Calculated properties

Calculations on 2H-SiC(101̄0) (13.3 Å film with H-terminated surfaces) with DFT (PBEsol) yield an EA of 2.48 eV.
Calculations on zinc-blende GaN(110) (F4̄3m) (6.4 Å thick film) with DFT (r2SCAN) yield an EA of 3.98 eV. When GaN (P63mc) is measured, the electron affinity is 4.1 eV.
With DFT (PBE), we obtain for Li₂NbBiO₆(112̄0) (R3̄) (5.3 Å thick film) an EA of 5.72 eV.
Calculations on CaTiO₂Te(112̄0) (P3m1) (7.3 Å thick film) with DFT (r2SCAN) yield an EA of 3.28 eV.
Calculations on a sheet of AlCl3 (C2/m) (2 layers) with HSE06@PBE yield an EA of 1.91 eV.
Calculations on Zn₂SO(010) (Cm) (5.2 Å thick film) with DFT (PBEsol) yield an EA of 4.01 eV.
With DFT (PBE), we obtain for the (101̄0) surface plane of zincite (ZnO) (5.6 Å thick film) an EA of 4.50 eV. Experimentally, the (10-10) surface of ZnO (P63mc) has an electron affinity of 4.6 eV (single crystal, (10-10) face, sputtered and annealed, extrapolated to time zero after annealing, ARUPS).
With r2SCAN+rVV10, we obtain for a sheet of GeBiSbTe4 (R3m) (2 layers) (remark: doubtful) an EA of 4.26 eV.
With hybrid DFT (HSE06), we obtain for an atomically thin sheet of GeTe (Ibam) (thickness of 2 layers) (remark: doubtful: the step to a band edge, which was taken from another method's bands, may not hold here) an EA of 4.48 eV. When GeTe (R3m) is measured, the electron affinity is 4.2 eV (2e+20 carriers per cm³, from Al-Al2O3-GeTe junction, tunnelling).
Calculations on an atomically thin sheet of Bi₂S₃ (R3̄m) (thickness of 3 layers) with r2SCAN+D3(BJ) yield an EA of 5.25 eV.
Calculations on wurtzite MgTe(101̄0) (P6₃mc) (15.8 Å thick film) with SCAN yield an EA of 3.07 eV.
With hybrid DFT (HSE06), we obtain for the (100) surface of Ca4P2O (I4/mmm) (11.1 Å film) an EA of 2.51 eV.
With HSE06@PBE, we obtain for a (110) thin film of ZrSnS₄ (~8 Å thick ({100} of the parent cubic lattice), outermost S replaced by Te) an EA of 4.97 eV.
With DFT (LDA), we obtain for an atomically thin sheet of FeOCl-type ZrNI (thickness of 2 layers) an EA of 4.84 eV.
With DFT (PBEsol), we obtain for Na₃In₂CoO₆(010) (C2/m) (14.1 Å thick film) an EA of 3.16 eV.
Calculations on cuprite Cu₂O(111) (7.3 Å thick film) with DFT (PBE) yield an EA of 4.29 eV. In experiments on Cu2O (cuprite, Pn-3m), the electron affinity is 3.2 eV.
With DFT (LDA), we obtain for a sheet of CdGeI4 (Pm) (2 layers) an EA of 4.33 eV.
With DFT (r2SCAN), we obtain for rutile GeO₂(100) (P4₂/mnm) (11.1 Å thick film) an EA of 6.16 eV.
Calculations on the (010) surface of Li5AlO4 (Pmmn) (12.8 Å film) with DFT (r2SCAN) yield an EA of 1.32 eV.
With DFT (PBE), we obtain for CdHgZn₃S₅(112̄0) (R3m) (7.8 Å thick film) an EA of 3.87 eV.
Calculations on ordered Ga₀.₂Al₀.₈Sb(100) (Imm2) (8.7 Å thick film) with hybrid DFT (HSE06) yield an EA of 3.88 eV.
With optB86b-vdW, we obtain for an atomically thin sheet of ordered GaTe₀.₅Se₀.₅ (P3̄m1) (thickness of 3 layers) (remark: doubtful) an EA of 4.19 eV.
Calculations on the (11-20) surface of wurtzite AlP (P63mc) (3.9 Å film) with r2SCAN+D3(BJ) yield an EA of 3.69 eV.
With DFT (PBEsol), we obtain for the (010) surface of Ta3N5 (Cmcm) (10.2 Å film) an EA of 4.90 eV.
With DFT (r2SCAN), we obtain for ordered Si₀.₅Ge₀.₅(0001) (P6̄m2) (19.4 Å film with H-terminated surfaces) an EA of 3.64 eV.
Calculations on the (110) surface of YScInN3 (I4mm) (4.7 Å film) with r2SCAN+rVV10 yield an EA of 2.73 eV.
With rev-vdW-DF2, we obtain for an atomically thin sheet of W₂MoS₆ (Cm) (thickness 1 layer) an EA of 4.34 eV.
Calculations on an atomically thin sheet of GaS (R3̄m) (thickness of 2 layers) with r2SCAN+D3(BJ) yield an EA of 3.57 eV.
Calculations on ordered Cd₀.₅Zn₀.₅S(112̄0) (P3m1) (7.9 Å thick film) with DFT (LDA) yield an EA of 4.37 eV.
With DFT (PBEsol), we obtain for the (010) surface of HfZrO4 (P21/m) (5.4 Å film) an EA of 2.79 eV.
Calculations on Nb₂O₅(010) (Pmmn) (12.9 Å thick film) with DFT (PBEsol) yield an EA of 4.58 eV. In the lab, Nb2O5 (phase not stated) shows an electron affinity of 4.33 eV.
Calculations on an atomically thin sheet of InGaSSe (R3m) (thickness of 3 layers) with r2SCAN+rVV10 (remark: doubtful) yield an EA of 4.51 eV.